O4 V3 (Cmmm) by r²SCAN+U (remark: the magnetic order is undecided) → largest atomic moment 1.86 μB, magnetisation 0.00 T, size of the spin polarisation at Fermi level 0.0 %, lead of parallel spins over the best other order -135 meV per magnetic atom
NaAuF2 (R-3m) by HSE06 → computed band gap 2.7 eV
Ba1 Ge2 Ru2 (Fddd) by r2SCAN → shear modulus 39 GPa, Young's modulus 104 GPa
Al1 H1 Se1 (C2/m) by r²SCAN+rVV10 → density 3.44 g/cm³, energy above competing phases 0 meV/atom, cohesive energy 3.51 eV/atom
I2 Pb6 Te5 (C2/m) by HSE06 → computed band gap 1.4 eV
Ca1 Ho2 N4 Zr1 (Fmm2) by r2SCAN → formation energy -1.9 eV per atom
K1 Na4 P2 Rb1 (P4/mmm) by HSE06 → computed least direct gap 1.65 eV
Ca1 Li1 Si1 (Immm) by r2SCAN → formation energy -0.3 eV per atom
F6 Na1 Sb1 (Fm-3m) by the RPA on the volume (on PBEsol's orbitals) → volume by the RPA 17.99 Å³ per atom; vs expt.: volume = 17.13 Å³/atom (diffraction)
Ba3 Mn1 Nb2 O9 (P-3m1) by r²SCAN+U → largest atomic moment 4.23 μB, magnetisation 0.00 T, lead of parallel spins over the best other order -4 meV per magnetic atom; vs expt.: ordered moment = 4.91 μB (for Mn, 1.5 K, neutron powder diffraction), saturation moment per atom = 0.3267 μB (polycrystal, in a saturating field, 1.5 K, dc magnetization up to 35 T)
NaV2F6 (P42nm) by r²SCAN+U → density 3.57 g/cm³
I2 La1 (P-3m1), no spin by r²SCAN+rVV10 → density 5.46 g/cm³, cohesive energy 3.96 eV/atom, states at Fermi level 0.703 per eV per atom
H6 Ni2 U1 (P6/mmm) by r2SCAN → formation energy -0.3 eV per atom
Al3 Cs2 F13 Rb2 (P4/mmm) by r2SCAN → magnetic moment 0.0 μB per atom
Cs2Cu3SnF12 (R-3m) by r²SCAN+rVV10 → computed least direct gap 1.28 eV
Eu1 H8 Tc1 (I4mm) by r2SCAN → volume 9 Å³ per atom
F6 Fe1 Zr1 (P-1) by r²SCAN+U → volume 15 Å³ per atom
O4 S1 Te1 Zr3 (I4mm) by r²SCAN+rVV10 → density 6.04 g/cm³, energy above competing phases 66 meV/atom, cohesive energy 6.84 eV/atom
As2 Ba1 Ir2 (I4/mmm) by r2SCAN → density 10.37 g/cm³, energy above competing phases -33 meV/atom, cohesive energy 5.16 eV/atom, states at Fermi level 0.54 per eV per atom
B2 H1 Li1 O4 (Pc) by r2SCAN → density 2.74 g/cm³, energy above competing phases 38 meV/atom, cohesive energy 5.70 eV/atom
CsCl-type ScCo by r2SCAN → density 5.58 g/cm³, energy above competing phases -79 meV/atom, cohesive energy 4.67 eV/atom, states at Fermi level 0.28 per eV per atom
As3 K1 Mn3 Na2 (P4/nmm) by r2SCAN → largest atomic moment 4.01 μB, magnetisation 0.00 T, lead of parallel spins over the best other order -433 meV per magnetic atom
Ag3 Cl2 F4 (C2/m) by r2SCAN → density 4.76 g/cm³, energy above competing phases 49 meV/atom, cohesive energy 2.65 eV/atom
Mn2 Mo1 O6 Ti1 (P1) by r²SCAN+U → largest atomic moment 4.14 μB, magnetisation 0.00 T, lead of parallel spins over the best other order -42 meV per magnetic atom
CaSnO3 (R-3) by HSE06 → formation energy -2.3 eV per atom
SbSeI (Pnma) by PBE → formation energy -0.3 eV per atom; vs expt.: formation enthalpy = -22.3 kcal/mol (vapour pressure measurement)
NaLaHf2O6 (Fm-3m) by HSE06 → computed band gap 4.7 eV
F5 Li2 Mn1 (P-1) by r²SCAN+rVV10 → density 3.29 g/cm³, energy above competing phases 30 meV/atom, cohesive energy 4.42 eV/atom
Co2(PO4)F (I41/amd) by r²SCAN+U → magnetic moment 0.0 μB per atom
Co1 Fe2 N1 Pd1 (P4/mmm), double counting: fixed, kelvin: 600 by PBEsol+DMFT at 600 K with a fixed double counting → magnetic ions' share of the states at the poorer edge of the gap by DMFT, taken as 0 if there is no gap or a wide band sets it 0.0 %
Au1 F4 Rb1 (I4/mcm) by HSE06 → bulk modulus in HSE06 18 GPa, shear modulus in HSE06 8 GPa, Young's modulus in HSE06 21 GPa
Al7 Cu3 Ni10 (R-3m) by PBE → density 6.77 g/cm³, energy above competing phases 13 meV/atom, cohesive energy 4.60 eV/atom, states at Fermi level 0.54 per eV per atom